Calculated properties

Calculations on the (110) surface of CsIO3 (Pmn21) (15.0 Å film) with HSE12s yield a calculated E_g of 4.80 eV. In the lab, bulk CsIO3 (R3m) shows a band gap of 4.2 eV (powder).
With HSE06, we obtain for the (010) surface of AgGaTe2 (P21/c) (8.2 Å film) a calculated E_g of 2.01 eV. In experiments on bulk AgGaTe2 (I-42d), the band gap is 1.32 eV.
With PBEsol, we obtain for the (100) face of tetragonal Cu8Si (No. 139) (15.0 Å film) a calculated E_g of 0.00 eV.
Calculations on a (110) film of SrCaMgP2 (about 8 Å thick (on the ordered crystal's own axes), with Cd for the outermost Ca) with HSE06 yield a calculated E_g of 1.58 eV.